1. SrPt in P6₃/mmc, hexagonal: DFT (r2SCAN) imaginary part of the interband dielectric function at 0.5 eV 37, imaginary part of the interband dielectric function at 0.75 eV 9.7, imaginary part of the interband dielectric function at 1 eV 6.6, imaginary part of the interband dielectric function at 1.25 eV 5.6, imaginary part of the interband dielectric function at 1.5 eV 6.1, imaginary part of the interband dielectric function at 2 eV 4.5
2. AlZrSbO6 in P42nm: DFT (r2SCAN) number of 3p electrons per aluminum atom in filled states 0.7, band center ε_3p − E_VBM of occupied Al states -4.19 eV, number of 4d electrons per zirconium atom in filled states 1.7, band center ε_4d − E_VBM of occupied Zr states -3.66 eV, number of 5s electrons per antimony atom in filled states 0.7, band center ε_5s − E_VBM of occupied Sb states -8.45 eV
3. Ba2AgZn5 in Cmcm: DFT (r2SCAN) width of the hyperbolic region 0.00 eV, absorptive part ε_2 of the interband dielectric function averaged from 800 to 2500 nm 53
4. Ta₅V₅Si₆ in Amm2, orthorhombic: DFT (r2SCAN) DOS at the Fermi level (SOC included) 0.54 per eV per atom, binding energy per atom relative to free atoms (SOC included) 6.19 eV per atom
5. Ni₂ZnGa in P4/mmm, tetragonal: DFT (r2SCAN) nickel 3d density of states at the Fermi energy per eV per nickel atom 0.90, zinc 3d density of states at the Fermi energy per eV per zinc atom 0.012, gallium 4s density of states at the Fermi energy per eV per gallium atom 0.050, gallium 4p density of states at the Fermi energy per eV per gallium atom 0.45
6. CsMg₄Pb₂ in R3̄m, rhombohedral: DFT (r2SCAN) imaginary part of the interband dielectric function at 0.5 eV 12, imaginary part of the interband dielectric function at 0.75 eV 25, imaginary part of the interband dielectric function at 1 eV 11, imaginary part of the interband dielectric function at 1.25 eV 20, imaginary part of the interband dielectric function at 1.5 eV 28, imaginary part of the interband dielectric function at 2 eV 21
7. K₄AgZn₃F₁₂ in Im3̄m, cubic: DFT (r2SCAN) ΔE to next VB (same spin) 0.25 eV
8. MgNi3F8 in R-3m: r²SCAN+U+rVV10 closest Mg–F contact distance 2.00 Å, closest Ni–F contact distance 2.02 Å
9. Sr2FeRhO6 in R-3: hybrid DFT (HSE06) largest absolute integrated magnetization in any Fe atomic sphere 3.97 μ_B, largest absolute integrated magnetization in any Rh atomic sphere 1.09 μ_B, largest absolute integrated magnetization in any O atomic sphere 0.23 μ_B
10. SbNS in P2₁/c, monoclinic: r²SCAN+rVV10 ΔE_f -0.10 eV per atom
11. Mg₃Au₂Ga in P4/mmm, tetragonal: DFT (r2SCAN) C11 93.4 GPa, C12 69.5 GPa, C13 69.1 GPa, C33 76.3 GPa, C44 49.4 GPa, C66 46.1 GPa
12. Ho2InGe2 in P4/mbm: DFT (r2SCAN) width of the hyperbolic region 0.00 eV, absorptive part ε_2 of the interband dielectric function averaged from 800 to 2500 nm 29
13. Al₃RhS₆ in R3̄, rhombohedral: r²SCAN shifted to the HSE06 gap n_∞ 2.92, clamped-ion dielectric permittivity ε(∞) 8.55, n(589 nm) 3.43, long-wavelength birefringence 0.307, Δn(589 nm) 0.517, E_onset (direct absorption, α = 1/μm) 2.20 eV
14. Zr₄Ti₃Co₂ in C2/m, monoclinic: DFT (r2SCAN) average Bader charge of Zr 0.48 e, average Bader charge of Ti 0.70 e, average Bader charge of Co -2.02 e
15. CaYCu₂Ge₂ in P3̄m1, trigonal: DFT (r2SCAN) imaginary part of the interband dielectric function at 3 eV 4.5, imaginary part of the interband dielectric function at 5 eV 8.2
16. Zr₃Fe₂Pd in P4/mmm, tetragonal: DFT (r2SCAN) volume per atom 17.3 Å^3/atom
17. HfNbMo₄ in F4̄3m, cubic: DFT (r2SCAN) smallest molybdenum–molybdenum separation d_min 2.64 Å, closest Hf–Mo contact distance 3.11 Å, closest Nb–Mo contact distance 3.11 Å
18. Cr₃C₂ in R3̄c, rhombohedral: DFT (r2SCAN) relative change in magnetic moment per unit volumetric strain, (dM/M)/(dV/V) 2.72, incompressibility K 193 GPa; vs experiment: Cr3C2 (Pnma): bulk modulus 319 GPa (polycrystal, ultrasonic interferometry)
19. La4RuAl in C2/c: DFT (r2SCAN) net spin moment 0.08 μB per atom
20. Na₅Eu₄Si₄O₁₆F in I4̄, tetragonal: DFT (r2SCAN) E_above_hull 0.0 meV per atom, cohesion energy 5.58 eV per atom, crystal density 4.88 g/cm^3
21. α-Zn3P2 in P42/nmc: DFT (r2SCAN) ab-plane effective electron mass 0.19 m_e, electron mass parallel to the c-axis 0.26 m_e
22. ScFe₃B₂ in P6/mmm, hexagonal: DFT (r2SCAN) V_zz at the Sc nucleus -0.42 ×10²¹ V/m², EFG asymmetry (Sc) 0.00, absolute value of the nuclear quadrupole coupling constant of scandium 2.24 MHz, highest ν_NQR(Sc) 0.481 MHz, V_zz at the Fe nucleus -6.00 ×10²¹ V/m², EFG asymmetry (Fe) 0.14
23. TiPd6Ag in P4/mmm: DFT (r2SCAN) density of states at the Fermi level 0.74 per eV per atom
24. NdNi₂P₂ in I4/mmm, tetragonal: DFT (r2SCAN) average Bader charge of Nd 1.58 e, average Bader charge of Ni -0.01 e, average Bader charge of P -0.78 e
25. NaSr2InCl8 in P2/m: r²SCAN+rVV10 ΔE_f -2.25 eV per atom
26. LuFeTeO₆ in P3̄1c, trigonal: r²SCAN+U magnitude of the Fe spin magnetic moment with spin-orbit coupling 4.02 μ_B
27. Sr₂Co(SeO₃)₃ in P1̄, triclinic: r²SCAN+U shifted to the HSE06 gap E_onset (direct absorption, α = 1/μm) 4.63 eV, calculated onset energy in excess of the band gap E_g 0.05 eV, E_onset (direct absorption, α = 10/μm) 5.74 eV, optical absorption coefficient for vertical transitions at a wavelength of 589 nm 0.00 per μm, ideal solar cell efficiency for a 0.5 μm thick absorber with direct absorption only 0.0 %
28. Cs2CdSiSe4 in Fddd: r²SCAN+rVV10 ΔE_f -1.04 eV per atom
29. Y₄Cu₃Ga in R3̄m, rhombohedral: DFT (r2SCAN) plasma energy ħω_p 3.62 eV, RMS Fermi velocity 4.18 ×10⁵ m/s, electrical resistivity times electron MFP 16.9 ×10⁻¹⁶ Ω m², lowest Drude plasma frequency 3.54 eV, maximum plasma energy ħω_p 3.79 eV, ρλ along the most favorable axis 15.5 ×10⁻¹⁶ Ω m²
30. Sr₂MnO₃Cl in P4/nmm, tetragonal: hybrid DFT (HSE06) calculated lowest direct bandgap 0.98 eV
31. Mg7NiSi4O16 in P-1: r²SCAN+U opposite-spin valence band edge below the VBM 0.50 eV, energy of the other spin channel's band edge above the conduction band minimum 0.70 eV
32. ZrIrSn in F4̄3m, cubic: DFT (r2SCAN) volume per atom 21.5 Å^3/atom; vs experiment: ZrIrSn (P-62m): volume 18.88 Å³/atom (diffraction)